According to r2SCAN+rVV10, Bi<sub>2</sub>In<sub>2</sub>Se<sub>5</sub> (P3m1) (element: Se) has an energy of a vacancy of Se in a face of 1.05 eV.

At the r2SCAN level, AlHf<sub>4</sub>N<sub>3</sub> (P6<sub>3</sub>/mmc) shows a shear modulus of 135 GPa and a Young's modulus of 333 GPa.

At the the study of adsorption in BEEF-vdW (on RPBE's structures) level, an eta2-CuAl(51-1) slab (C2/m) (slab: large) shows a spread of the adsorption energy of S over BEEF-vdW's ensemble of 0.14 eV.

At the r2SCAN level, ScFe<sub>4</sub>Al<sub>8</sub> (I4/mmm) shows a bulk modulus of 123 GPa.

According to r2SCAN, Pd<sub>5</sub>B<sub>2</sub> (C2/c) has a shear modulus of 55 GPa and a Young's modulus of 151 GPa.

At the HSE06 level, LiInW2O8 (C2/c) shows a calculated least direct gap of 4.73 eV.

According to r2SCAN, Ni<sub>4</sub>P<sub>8</sub>N (P1) (spin-unpolarized) has a volume of 13.4 Å³ per atom.

According to r2SCAN+rVV10, CoRu<sub>11</sub>O<sub>48</sub> (P1) (remark: the magnetic order is undecided) has a largest atomic moment of 0.68 μB, a magnetisation of 0.04 T and a lead of parallel spins over the best other order of 0.0 meV per magnetic atom.

At the r2SCAN level, the (010) surface of β-MoB (Cmcm) shows a surface energy of 2.80 J/m².

According to r2SCAN, CeCuGe (P63/mmc) has a volume of 21.2 Å³ per atom. Experiment gives it a volume of 21.15 Å³/atom (diffraction).

At the r2SCAN+rVV10 level, K<sub>2</sub>ZnCl<sub>4</sub> (Pnma) shows a density of 2.47 g/cm³, an energy above competing phases of 8 meV/atom and a cohesive energy of 3.21 eV/atom.

At the an optimally tuned hybrid with spin-orbit coupling level, ScRhO3 (Pnma) shows a calculated band gap of 2.31 eV.